WSTe (R3m), at 2 GPa / PBE+D3(BJ) / cell volume per atom 19.7 A^3/atom
TiNb2N3 (C2/m), biaxially strained by -1.2% in the (001) plane / PET-OMat-S (machine-learned potential) / cell volume per atom 10.5 A^3/atom
Hg2SSe (Cc) / DFT (PBEsol) / cell volume per atom 27.2 A^3/atom
SnSiO4 (Cmmm), +0.5% [100] uniaxial strain / HSE06@PBE / calculated minimum direct energy gap 3.619 eV
CsKMgSe2 (P-4m2), constrained to the CsKMgTe2 lattice / DFT (PBEsol) / CBM effective mass 0.26 m_0
WSSe, ultrathin sheet / DFT (PBE) (remark: doubtful) / E_vac − E_VBM 5.78 eV
Hf3ZrO8 (P-42m), biaxially strained by -2.4% in the (001) plane / HSE06@PBE / calculated E_g 6.37 eV
GeTe, sheet / DFT (PBEsol) / conduction band minimum below the vacuum level 3.48 eV
Ni4N (P-43m), biaxially strained by +1% in the (001) plane / PET-MAD-S 1.6 (machine-learned potential) / cell volume per atom 10.5 A^3/atom
Ge9Si5 (R3m), +0.8% biaxial strain in the (0001) plane / DFT (PBEsol) / out-of-plane strain ε_⊥ for the (0001) orientation -0.306 %
WSnGe2O8 (P2/m) / SevenNet-0 (machine-learned potential) (remark: without LO-TO splitting) / highest phonon wavenumber at q = 0 (without LO–TO splitting) 758 cm⁻¹
Cr3Si-type Zr3Hg / DFT (PBEsol) / cell volume per atom 21.1 A^3/atom; vs observed: volume = 21.48 Å³/atom (diffraction)
Ta3Mn8Al (P3m1) / DFT (PBE) / lattice parameter a 4.760 angstrom / unit-cell parameter c 7.858 angstrom
hcp Cu, biaxially strained by -0.8% in the (0001) plane / SevenNet-0 (machine-learned potential) / strain energy per atom 1.020 meV per atom / average in-plane stress (σ_xx + σ_yy)/2 (tensile > 0) -1.754 GPa
Ta2NbSi6 (C222), +2.4% uniaxial strain along [010] / DFT (PBEsol) / electronic density of states near the Fermi level (within about 0.2 eV) 0.342 states/eV per atom / strain energy per atom 8.447 meV per atom / σ (uniaxial, tension positive) 7.748 GPa
SnSi5Ge6 (C2), +2% biaxial strain in the (010) plane / GFN1-xTB (tight binding) / lowest optical phonon frequency at Γ (imaginary shown as negative) 59.66 cm⁻¹